At the DFT (r2SCAN) level, Hf₃SiO in Cmcm shows a ΔHf of -1.52 eV per atom.
According to HSE06+D3, γ-selenium dioxide in Pmc2₁ has a volume of 14.0 Å³/atom. In the lab, SeO2 (P42/mbc) shows a volume of 14.58 Å³/atom (139 K, diffraction).
At the DFT (r2SCAN) level, DyIr₂Si₂ in I4/mmm shows a phonon-limited resistivity at 300 K along the most conductive direction (r2SCAN) of 11.71 μΩ-cm, a ρ_max/ρ_min over crystal directions in r2SCAN of 2.22, a r2SCAN electron-phonon resistivity at 77 K in the Ziman approximation of 2.85 μΩ-cm, a phonon-limited (1/ρ)(dρ/dT) at T = 300 K from r2SCAN of 0.380 % per K, a r2SCAN Drude scattering time τ at 300 K of 13.0 fs and a plasma energy ħω_p (r2SCAN) of 4.52 eV.
According to Boltzmann equation in the hybrid HSE06, monoclinic aluminum niobate has a wave-like tunneling fraction of κL at 300 K from the Boltzmann transport equation with HSE06 of 2.37 %, a ratio of maximum to minimum directional lattice thermal conductivity at 300 K from the Boltzmann transport equation with HSE06 of 1.45, a lattice thermal conductivity along the least conductive direction at 300 K (BTE, HSE06) of 15.03 W/(m K), a mean frequency-normalised phonon linewidth at 300 K from HSE06 Boltzmann transport of 1.32 %, an average κL at 300 K (HSE06, BTE) of 17.38 W/(m K) and a directionally averaged HSE06 κL at 300 K with 20 nm grains of 5.42 W/(m K). Experimentally, it has a thermal conductivity of 2 W/(m K) (polycrystal, 90.6% dense, 298 K, laser flash with DSC heat capacity).
At the B3LYP level, Ba₂ZnN₂ in I4/mmm (remark: without LO-TO splitting) shows a top zone-centre optical mode of 629 cm^-1.
At the Boltzmann equation in r2SCAN+rVV10 level, MgZnS₂ in I4̄2d (temperature: 300) shows a mean κ_lat at T = 300 K obtained by solving the phonon Boltzmann equation with r2SCAN force constants of 14.68 W/(m K), a lattice thermal conductivity along the least conductive direction at 300 K (BTE, r2SCAN) of 14.39 W/(m K), a ratio of largest to smallest principal lattice thermal conductivity at 300 K from the phonon Boltzmann equation at the r²SCAN level of 1.06, an average phonon linewidth-to-frequency ratio at 300 K from the Boltzmann transport equation with r2SCAN of 1.09 % and a ratio of coherence conductivity κc to total lattice thermal conductivity κL at 300 K (BTE with the r2SCAN functional) of 1.42 %.
According to Boltzmann equation in PET-MAD, on a structure that the potential relaxed and DFT didn't, MgSn2O3 in Cmcm (temperature: 300) has an average lattice thermal conductivity at 300 K from the Boltzmann transport equation with a machine-learned potential of 6.65 W/(m K), a lattice thermal conductivity (LTC) along the highest-LTC direction, MLFF-based BTE, 300 K of 10.92 W/(m K), a min. principal κL (300 K, BTE, MLIP) of 2.51 W/(m K), a κph anisotropy ratio (max/min, 300 K, MLFF + BTE) of 4.35, an average lattice thermal conductivity without isotope scattering at 300 K from the Boltzmann transport equation with a machine-learned interatomic potential of 6.77 W/(m K) and an avg. phonon linewidth/frequency (300 K, BTE, ML potential) of 2.54 %.
According to DFT (r2SCAN), the (110) surface of LuNi4P2 in P42/mnm (no spin) has a surface energy per unit area of 1.97 J m-2.
According to r2SCAN+rVV10, the (010) surface of Y2Se5 in Cmcm has an E_vac − EF of 5.57 eV.
At the r2SCAN+rVV10 level, In4GeSb2Te in I-42m shows a computed smallest direct gap of 0.14 eV and a computed energy gap including spin-orbit interaction of 0.00 eV.
At the DFT (r2SCAN) level, the (110) Cu₂Ga₂TeSe₃ surface in C2 shows a surface energy per unit area of 0.44 J m-2.
According to r2SCAN, from the optical spectrum, GeTe2 in P-3m1 has a plasma frequency ωp of the free electrons of 8.26 eV.
According to r2SCAN+DMFT at 600 K with a fixed double counting, MnPt₆Cu in Fm3̄m (remark: with mostly assumed scattering) has a DMFT power factor in the paramagnetic state at 600 K of 6.2 μW/(cm K²) and a κe(600 K) from paramagnetic DMFT of 54.0 W/(m K).
At the perturbation theory (r2SCAN) level, CdI2-type silicon disulfide (temperature: 300, bands: hse06, carriers: holes, doping: 19) shows a high-frequency dielectric constant ε∞ used in the AMSET calculation of 6.2.
At the r2SCAN+rVV10 level, SmInS₃ in Pnma shows a frequency of the lowest-lying optical mode of 45 cm^-1 and a highest zone-centre vibrational frequency including the LO shift of 342 cm^-1.
According to DFT (r2SCAN), AgCuCdSiTe₄ in I4̄ has a bulk modulus B0 of 49 GPa.